DFT results

formula	space group	system	theory	atomic volume [A^3/atom]	lab value
K5Ag4TbAu4F32	#75	-	r2SCAN	16.5	-
NaCdAs	#186	-	r2SCAN+rVV10	21.8	NaCdAs (Pnma): volume = 22.71 Å³/atom (diffraction)
NiSe4	#4	-	r2SCAN+rVV10	22.9	-
GeSb2Se5	#62	-	r2SCAN+rVV10	28.4	-
IrGa	#12	non-spin-polarized	r2SCAN	14.0	IrGa (Pm-3m): volume = 13.55 Å³/atom (diffraction)
AgCo2O4	#12	-	HSE06	10.0	-
HfSbPS6	P-1	-	r2SCAN+rVV10	24.0	-
V2Cr3Si	#2	-	r2SCAN	12.5	-